Formula & Symmetry & System & Functional & Mean atomic volume [Å³/atom] & expt. \\
\hline
Fe$_{3}$CoPt$_{3}$Ni$_{5}$ & Pmmm & - & DFT (PBEsol) & 12 & - \\
PtPdNi$_{2}$ & C2/m & -1% uniaxial strain along [100] & EAM (force field) & 13 & - \\
PbSnAs$_{2}$ & R3m & - & DFT (LDA) & 32 & - \\
In6N5P & Cm & - & DFT (PBE) & 18 & - \\
RuCo$_{2}$Ni$_{2}$Si$_{10}$ & I4mm & - & DFT (r2SCAN) & 13 & - \\
BaAl2PbO6 & P4/mmm & at 1.5 GPa & DFT (r2SCAN) & 11 & - \\
PbZn$_{5}$S$_{6}$ & P3m1 & - & MACE-MPA-0+D3(BJ) (machine-learned potential) & 21 & - \\
Cd8S7Se & P3m1 & - & DFT (LDA) & 24 & - \\
layered α-lithium aluminate & - & - & rigid-ion Morse (force field) & 8 & LiAlO2 (P41212): volume = 10.52 Å³/atom (diffraction) \\
HfNb$_{2}$TiO$_{8}$ & Cmm2 & +3% biaxial strain in the (010) plane & DFT (PBEsol) & 12 & - \\
calcite-type vanadium borate & R-3c & - & DFT (r2SCAN) & 9 & volume = 8.64 Å³/atom (diffraction) \\
Sn$_{2}$ZnO$_{3}$ & Cmm2 & at 9 GPa & PBE+D3(BJ) & 14 & - \\
BaSnN$_{3}$ & Pm-3m & - & MACE-MPA-0 (machine-learned potential) & 17 & - \\
SnBi$_{2}$Se$_{2}$S & Imm2 & - & PET-OMat-S (machine-learned potential) & 27 & - \\
ordered Sn$_{0.25}$Ge$_{0.625}$Si$_{0.125}$ & P3m1 & - & MACE-MPA-0 (machine-learned potential) & 26 & - \\
Ga$_{2}$AlPAs$_{2}$ & Cm & - & DFT (r2SCAN) & 22 & - \\